First-principles data

DFT (PBEsol) run on Ti₃MoSi₄ (space group Pm), +3% uniaxial strain along [010] finished: calculated E_g = 0.00 eV
DFT (PBE) run on Zn₂SSe (space group P3m1) finished: C33 = 122.3 GPa, C44 = 24.51 GPa
DFT (PBEsol) run on Ga3Al2NSb4 (space group Imm2) finished: V/N = 24.1 Å^3/atom
CHGNet 0.3.0 (machine-learned potential) run on Pb₃Sn₃WO₁₂ (space group R3) finished: C44 = 40.64 GPa, Poisson's ratio ν_H in the Hill approximation = 0.315, polycrystalline P-wave velocity = 4.210 km/s, transverse wave speed c_T in a polycrystalline solid = 2.190 km/s, Debye temperature Θ_D from the average sound velocity = 299.9 K
GFN1-xTB (tight binding) run on anatase (TiO₂) finished: ΔE (vs. Pbca phase) = 70.89 meV atom⁻¹
DFT (PBE) run on YScSb₄ (space group Amm2) finished: theoretical density = 6.587 g/cc, ⟨d_NN⟩ = 3.125 Å, a-axis length = 4.372 Å, b lattice parameter = 4.363 Å, length of lattice vector c = 16.41 Å, mean distance between the yttrium site and the 10 closest atoms = 3.300 Å
DFT (PBEsol) run on Ni₃Cu₃Sn₂ (space group Amm2), -4.5% biaxial strain in the (001) plane finished: D(E) averaged from about 0.2 eV below to about 0.2 eV above E_F = 0.552 states/eV per atom
GFN1-xTB (tight binding) run on SiGe (space group Cm), -1.6% biaxial strain in the (001) plane finished: strain energy = 6.105 meV atom⁻¹, average in-plane stress (σ_xx + σ_yy)/2 (tensile > 0) = -2.700 GPa
GFN1-xTB (tight binding) run on Ga₅AlN₆ (space group Cm), -3.6% uniaxial strain along [010] finished: V/N = 12.6 Å^3/atom
DFT (r2SCAN) run on zinc-blende MnN (space group F-43m), -1% biaxial strain in the (110) plane (remark: without LO-TO splitting) finished: highest phonon wavenumber at q = 0 (without LO–TO splitting) = 583 cm⁻¹
MACE-MPA-0 (machine-learned potential) run on Cd₂ZnS₃ (space group I-4m2), +3% uniaxial strain along [100] finished: strain energy = 3.622 meV atom⁻¹, axial stress under uniaxial loading (tensile positive) = 1.574 GPa
DFT (LDA) run on Ta₂NbSi₆ (space group C222) finished: V/N = 14.2 Å^3/atom
DFT (PBEsol) run on Nb₂CrFe (space group P4/mmm) finished: theoretical density = 8.701 g/cc, ⟨d_NN⟩ = 2.629 Å, a-axis length = 3.044 Å, length of lattice vector c = 6.049 Å, mean distance between the niobium site and the 8 closest atoms = 2.630 Å
PBE+D3 run on Ga2PN (space group Ima2), Ima2 order (remark: doubtful: it includes the strain energy of another functional's geometry) finished: formation enthalpy = -0.25 eV/atom
DFT (r2SCAN) run on LaAl₂BiO₆ (space group R32) finished: electron effective mass m* = 0.33 m_0
DFT (LDA) run on Ba₃Au₂ (space group R-3) finished: D(E) averaged from about 0.4 eV below to about 0.4 eV above E_F = 0.840 states/eV per atom
SevenNet-l3i5 (machine-learned potential) run on GeAsSe, isolated sheet, +1% uniaxial strain in its plane, at right angles to a shortest lattice vector (remark: without LO-TO splitting) finished: highest phonon wavenumber at q = 0 (without LO–TO splitting) = 273 cm⁻¹
DFT (LDA) run on CoCuIn (space group P3m1), +1% biaxial strain in the (0001) plane finished: strain perpendicular to the (0001) plane = -0.642 %
MACE-MPA-0 (machine-learned potential) run on Hf₂ZrTiO₈ (space group Pmm2) finished: V/N = 11.2 Å^3/atom
PET-OMAD-S+D3(BJ) (machine-learned potential) run on SnSe₂, isolated sheet finished: average in-plane Young's modulus Y_2D = 57.96 N/m
DFT (LDA) run on TiNbVN₃ (space group Imm2), +4.5% biaxial strain in the (100) plane finished: V/N = 9.8 Å^3/atom
DFT (PBEsol) run on Ge, sheet finished: D(E) averaged from about 0.2 eV below to about 0.2 eV above E_F = 0.144 states/eV per atom
vdW-DF2 run on Ni4Ag5Sn3 (space group P3m1), at 6 GPa finished: D(E) averaged from about 0.4 eV below to about 0.4 eV above E_F = 0.485 states/eV per atom
GW (G0W0 from PBE) run on InAlO₃ (space group R3c) finished: calculated E_g = 4.16 eV
GW (G0W0 from PBE) run on wurtzite CdS (space group P6₃mc) finished: calculated E_g = 2.04 eV; vs observed: band gap = 2.42 eV
MACE-MPA-0 (machine-learned potential) run on InAl₃O₆ (space group R3) finished: C44 = 98.89 GPa, Poisson's ratio ν_H in the Hill approximation = 0.272, polycrystalline P-wave velocity = 8.345 km/s, transverse wave speed c_T in a polycrystalline solid = 4.672 km/s, Debye temperature Θ_D from the average sound velocity = 726.0 K
r2SCAN+SOC run on K₂WCl₆ (space group Fm-3m) finished: density of states at the Fermi level = 1.101 states/eV per atom
WC run on half-Heusler NiMnSb (space group F-43m) finished: net spin moment = 1.33 Bohr magnetons per atom; vs observed: saturation moment per atom = 1.33 μB (C1_b half-Heusler)
PET-OMAD-S (machine-learned potential) run on W2VSi3 (space group Cm) finished: frequency of the lowest Γ-point optical mode (negative values denote imaginary frequencies) = 122.7 cm⁻¹
DFT (LDA) run on BaHfZn₂ (space group P4/mmm), +2% uniaxial strain along [110] finished: D(E) averaged from about 0.2 eV below to about 0.2 eV above E_F = 0.677 states/eV per atom
DFT (PBEsol) run on KMnSb (space group P4/nmm) finished: arithmetic mean of the Voigt and Reuss shear moduli = 16.37 GPa, E_VRH = 40.36 GPa, highest spin magnetic moment among all atomic sites = 3.727 μB, Poisson's ratio ν_H in the Hill approximation = 0.233, polycrystalline P-wave velocity = 3.296 km/s; vs observed: ordered moment = 4 μB (for Mn, give or take 0.1, at 11 K, by neutron diffraction, on a powder)
DFT (LDA) run on rock-salt PbTe (space group Fm-3m) finished: arithmetic mean of the Voigt and Reuss shear moduli = 31.29 GPa, E_VRH = 77.33 GPa, C11 = 138.5 GPa, C12 = 3.92 GPa, C44 = 17.67 GPa; vs observed: shear modulus = 21.1 GPa (300 K, from measured sound speeds, ultrasonic pulse-echo), Young's modulus = 56.9 GPa, C11 = 107.95 GPa (altaite, 298 K), C12 = 7 GPa (single crystal, 300 K), C44 = 13.1 GPa (single crystal)